In the lab, Cu3Sn (Cmcm) shows a volume of 14.27 Å³/atom (293 K, diffraction). Calculations on Cu3Sn intermetallic [#194] with PBEsol yield a volume of 13.8 Å³ per atom.
With r²SCAN+rVV10, we obtain for B4PN3 [Cm] (remark: doubtful: it includes the strain energy of another functional's geometry) an energy of formation of -0.68 eV per atom.